Computed values

According to LDA, HfMoS$_{2}$Te$_{2}$ (P3m1) has a density of states within about 0.2 eV of the Fermi level of 0.372 states/eV per atom.
At the r2SCAN level, Y$_{5}$CoAg$_{4}$ (P4/mmm) shows a formation energy of -0.3 eV/atom.
At the r2SCAN+SOC level, TaMoCo$_{5}$Ni (P4/mmm) shows a density of states within about 0.2 eV of the Fermi level of 0.371 states/eV per atom, a largest spin moment on one atom of 0.579 μB and a largest orbital moment on one atom, in size of 0.019 μB.
At the revTPSS level, Ni$_{2}$Cu (P$\bar{3}$m1) (ε$_{biax}$ = +0.75% in the (0001) plane) shows a volume of 11 Å³/atom.
At the PBEsol level, Bi$_{2}$SbSe$_{4}$ (Imma) shows a volume of 29 Å³/atom.
At the PBEsol+DMFT level, Rh2ZnPdBi8 (I4/mmm) shows a calculated band gap of 0.0 eV.
At the PBE0 level, SrMg$_{2}$P$_{2}$O$_{8}$ (R3m) shows a calculated smallest direct gap of 6.171 eV.
At the PBEsol level, Ta$_{5}$Se$_{4}$ (I4/m) shows a volume of 18 Å³/atom.
At the PET-OMat-S (machine-learned potential) level, Co$_{4}$Pt$_{3}$ (Imm2) shows a shear modulus (Hill average) of 86.98 GPa, a Young's modulus (Hill average) of 225.6 GPa, a Poisson's ratio (Hill average) of 0.297, a longitudinal speed of sound in a polycrystal of 4.503 km/s, a transverse speed of sound in a polycrystal of 2.421 km/s and an elastic Debye temperature of 341.2 K.
At the SevenNet-l3i5 (machine-learned potential) level, Mn₂FeInN (P4/mmm) shows a bulk modulus of 217 GPa.
At the HSE06+D3(BJ) level, C$_{46}$H$_{54}$Si$_{2}$ (P$\bar{1}$) (at 2 GPa) shows a volume of 8 Å³/atom. Experiment gives C46H54Si2 (P-1) at ambient pressure a volume of 9.48 Å³/atom (123 K, diffraction).
According to LDA, Ge$_{2}$Ga$_{2}$Te$_{5}$ (P$\bar{3}$m1) (under biaxial strain of +1% in the (0001) plane, other dimensions fixed) has a density of states within about 0.2 eV of the Fermi level of 0.350 states/eV per atom.
At the PBEsol level, ordered Ta$_{0.25}$Nb$_{0.75}$As$_{0.5}$P$_{0.5}$ (C2) (ε$_{biax}$ = +3% in the (001) plane) shows a density of states within about 0.2 eV of the Fermi level of 0.173 states/eV per atom, an energy relative to the unstrained cell of 36.28 meV/atom and a mean in-plane stress, positive in tension of 11.33 GPa.
According to HSE06+D3(BJ), phosphorus (P) (Pa$\bar{3}$) has a calculated band gap of 2.4 eV. In the lab, P (black phosphorus) shows a band gap of 0.3 eV (layered).
According to vdW-DF-cx, BaPdP2 (Cmcm) (remark: doubtful: it includes the strain energy of another functional's geometry) has a formation energy of -0.9 eV/atom.
At the PET-OMAD-S (machine-learned potential) level, ordered Sr$_{5}$N$_{2}$Se$_{0.5}$S$_{1.5}$ (P1) shows a bulk modulus of 49 GPa.